DFT results

SevenNet-0 (machine-learned potential) predicts that cubic vanadium mononitride (remark: without LO-TO splitting) has an ω_max(Γ) of 272 1/cm.

MACE-MPA-0+D3(BJ) (machine-learned potential) gives 2H-tungsten diselenide [No. 194] (-1.6% [1-100] uniaxial strain) (remark: without LO-TO splitting) an ω_max(Γ) of 300 1/cm. In experiments on unstrained WSe2 (P63/mmc), the highest zone-centre phonon is 310 cm⁻¹ (resonant Raman scattering).

PBEsol predicts that AlSb [F-43m] (-3% uniaxial strain along [001]) (remark: without LO-TO splitting) has an ω_max(Γ) of 315 1/cm. In experiments on unstrained AlSb (F-43m), the highest zone-centre phonon is 319 cm⁻¹ (infrared reststrahlen reflectivity).

optB88-vdW gives TaSi2 (tantalum disilicide) [No. 139] (remark: without LO-TO splitting) an ω_max(Γ) of 333 1/cm.

MACE-MPA-0 (machine-learned potential) gives Ta4CoNi3Si4 [No. 6] (remark: without LO-TO splitting) an ω_max(Γ) of 420 1/cm.

PBE gives L21 Co2FeSi (remark: without LO-TO splitting) an ω_max(Γ) of 313 1/cm.

PBEsol gives InCuGa2O4 [P-6m2] (remark: without LO-TO splitting) an ω_max(Γ) of 720 1/cm.

GFN1-xTB (tight binding) gives CV2 [No. 164] (+0.75% equibiaxial strain in (0001)) (remark: without LO-TO splitting) an ω_max(Γ) of 413 1/cm.

PBE predicts that YIn2AlN4 [No. 139] (remark: without LO-TO splitting) has an ω_max(Γ) of 578 1/cm.

PW91 predicts that hexagonal cadmium selenide (remark: without LO-TO splitting) has an ω_max(Γ) of 176 1/cm.

r2SCAN gives TiO2 [P42/nmc] (remark: without LO-TO splitting) an ω_max(Γ) of 671 1/cm. As measured, TiO2 (rutile, P42/mnm) has a highest zone-centre phonon of 826 cm⁻¹ (single crystal, B2g mode).

PBE+rVV10L gives delta-niobium mononitride (remark: without LO-TO splitting) an ω_max(Γ) of 391 1/cm.